When LaLuAl2O6 (P4/mmm) is calculated with DFT-HSE06, the calculated smallest direct gap is 5.222 eV.

We ran DFT-PBEsol on CdGa2O4 (R3m) and found that its lowest zone-center optical phonon frequency (negative if imaginary) is 26.83 1/cm.

We ran PBE+D3(BJ) on SnZnO2 (P4mm) and found that its volume is 16.8 Å³/atom.

We ran MACE-MPA-0 (machine-learned potential) on Rb4VS4 (P-43m) (under biaxial strain of -2% in the (110) plane) and found that its volume is 31.9 Å³/atom.

When PtNi3Al4 (R3) (at 1.5 GPa) is calculated with CHGNet 0.3.0 (machine-learned potential), the volume is 13.0 Å³/atom.

When trigonal Te (P3121) (uniaxial [11-20] strain of -2.25%) is calculated with PET-OMAD-S (machine-learned potential), the lowest zone-center optical phonon frequency (negative if imaginary) is 67.96 1/cm.

We ran DFT (LDA) on Ba2ZrTiO6 (P4/mmm) (at 4 GPa) and found that its a is 4.036 Å, its c-axis lattice parameter is 8.004 Å, its mass per unit volume is 6.493 g cm⁻³, its mean nearest-neighbor separation is 2.138 Å, its distance from zirconium to the closest atom in its first coordination shell is 2.018 Å and its largest Zr–ligand distance in the first coordination shell is 2.094 Å.

We ran WC on ordered Sc0.5In0.5N (P-1) and found that its m_e* is 0.17 m_e.

We ran HSE06@PBE on ordered In1.5Ga0.5O3 (R3) (under biaxial strain of +1% in the (0001) plane) and found that its calculated smallest direct gap is 2.905 eV.

We ran PET-OMat-S (machine-learned potential) on ordered Sn0.125Si0.375Ge0.5 (P-43m) and found that its H_V (empirical estimate) is 6.595 GPa, its longitudinal sound speed in the polycrystalline material is 5.301 km s⁻¹, its S-wave velocity of the polycrystalline material is 3.181 km s⁻¹ and its Debye temperature (elastic) is 364.6 K.

We ran DFT-PBEsol on YGaN2 (P-4m2) and found that its bulk modulus B_0 is 137 GPa.

We ran DFT-PBE on ordered Ga0.4Al0.6As (I-4m2) (under biaxial strain of -0.8% in the (001) plane) and found that its m_e* is 0.08 m_e.

We ran PBEsol+SOC on Ca2Mg2HfScGe4 (Amm2) (+1.6% biaxial strain in the (001) plane, other dimensions held) and found that its D(E) averaged from about 0.2 eV below to about 0.2 eV above E_F is 0.363 states/eV per atom.

We ran DFT-PBE on NbSiC2 (P3m1) and found that its D(E) averaged from about 0.4 eV below to about 0.4 eV above E_F is 0.313 states/eV per atom.

We ran vdW-DF-C09 on Zr4WC5 (R-3m) ((0001) in-plane biaxial strain of +2%, no out-of-plane cell relaxation) and found that its D(E) averaged from about 0.2 eV below to about 0.2 eV above E_F is 0.247 states/eV per atom, its E(ε) − E(0) is 19.06 meV/atom and its mean biaxial stress (tension positive) is 11.69 GPa.

We ran HSE06@PBE on ordered Mg0.25Cd0.5Zn0.25S (P3m1) (P3m1 configuration, 40% heteroatomic pairs) and found that its calculated bandgap is 2.65 eV.

When TaVO5 (I4mm) is calculated with DFT-PBEsol, the volume is 16.9 Å³/atom. In the lab, TaVO5 (Pnma) shows a volume of 16.19 Å³/atom (diffraction).

We ran DFT-r2SCAN on Pb2CuTeO6 (I4/m) and found that its largest atomic spin magnetic moment is 0.684 Bohr magnetons.

We ran DFT-r2SCAN on zinc-blende AlP (F-43m) (remark: without LO-TO splitting) and found that its top zone-centre optical mode is 440 1/cm. When it is measured, the zone-centre TO phonon is 54.6 meV, or 440 cm⁻¹ (300 K).

We ran DFT-PBEsol on HgSiBi2 (P3m1) (at the lattice parameters of CdSiBi2) and found that its D(E) averaged from about 0.2 eV below to about 0.2 eV above E_F is 0.513 states/eV per atom and its Fermi velocity averaged over the Fermi surface is 4.636 10⁵ m/s.

We ran DFT (LDA) on 3R-TaSe2 and found that its D(E) averaged from about 0.2 eV below to about 0.2 eV above E_F is 0.802 states/eV per atom and its Fermi velocity averaged over the Fermi surface is 2.658 10⁵ m/s.

We ran DFT-PBEsol on Pb3F5Br (Cmc21) (at p = 4.5 GPa) (remark: doubtful) and found that its m_e* is 0.83 m_e.

When a sheet of MoS2 is calculated with LAK, the calculated smallest direct gap is 1.709 eV.

When ordered Ge0.125Si0.875 (Pm) (uniaxial [001] strain of +2.4%) is calculated with DFT-r2SCAN, the largest Ge–ligand distance in the first coordination shell is 2.422 Å and the mean transverse strain ε_trans is -0.403 %.